At the GGA-PBEsol level, rhombohedral zinc metatitanate (ZnTiO3) in R-3, rhombohedral (constrained to the CdTiO3 lattice) (remark: without LO-TO splitting) shows an ω_max(Γ) of 625 1/cm.
At the optB86b-vdW level, cubic Sn-Mg compound SnMg in Fm-3m, cubic shows a calculated band-gap energy of 0.00 eV.
At the GW (G₀W₀@PBE) level, rock-salt strontium monoxide shows a calculated lowest direct bandgap of 5.068 eV. Measurements on SrO (Fm-3m) find a smallest direct gap of 5.79 eV (NaCl type, single crystal, 2 K, direct gap at X point).
At the r²SCAN level, a sheet of ZnO shows an electron affinity of 3.03 eV.
According to HSE06@PBE, orthorhombic GaB5N4P2 in Amm2, orthorhombic (under an applied pressure of 1.5 GPa) has a calculated lowest direct bandgap of 1.327 eV.
At the PBE+D3 level, hexagonal LaCeBr6 (lanthanum cerium bromide) in P-6, hexagonal (+1.5% uniaxial deformation along [0001]) shows a highest spin moment of any atom of 0.958 μB.
According to PBE+D3(BJ), triclinic CuC2N2S2 in P-1, triclinic has a lattice parameter a of 3.816 Å, a b of 5.531 Å, a c of 5.985 Å, a mass density of 2.546 g/cm3, a mean nearest-neighbor separation of 1.408 Å and a minimum distance from C to its nearest neighbors of 1.182 Å. Experimentally, CuC2N2S2 (P-1) has a = 3.916, b = 5.656, c = 6.068 Å (triclinic chain structure, 295 K, synchrotron powder XRD, on the paper's own axes) and a density of 2.356 g/cm³.
According to HSE03, a sheet of ZrSnS2Se2 (uniaxial strain of +2% parallel to the shortest primitive vector, no Poisson relaxation) has a calculated lowest direct bandgap of 0.968 eV.
At the GGA-PBE level, orthorhombic TaNiSi4 (tantalum nickel silicide) in F222, orthorhombic shows an E_f of -0.07 eV/atom.
At the revPBE+D3(BJ) level, trigonal SrCa2F6 (strontium calcium fluoride) in P-3m1, trigonal shows an orientationally averaged effective hole mass (harmonic average) of 2.622 m_0.
At the PBE+U level, trigonal LiPbNiF6 (lithium lead nickel fluoride) in P-31c, trigonal shows a total magnetic moment per atom of 0.13 μ_B/atom.
At the PET-OMat-S (machine-learned potential) level, tetragonal LiAg2PS4 in I-42m, tetragonal shows an E_f of -0.44 eV/atom.
According to r²SCAN, monoclinic V2WCN2 in Pm, monoclinic (constrained to the Ta2WCN2 lattice) has a mean nearest-neighbor separation of 2.028 Å and an average distance from the V site to the atoms in its nearest-neighbour shell of 2.115 Å.
According to HSE06@PBE, rhombohedral InAlS3 (indium aluminum sulfide) in R3c, rhombohedral (+3% [11-20]/[0001] shear strain) has a calculated band-gap energy of 2.33 eV.
According to r2SCAN+D3(BJ), rhombohedral SnZnO2 (tin zinc oxide) in R3m, rhombohedral has a calculated band-gap energy of 0.00 eV.
According to GGA-PBE, rhombohedral Ti5Al2C3 (titanium aluminum carbide) in R-3m, rhombohedral (-1% uniaxial deformation along [0001]) has a cell volume per atom of 13.2 A^3/atom.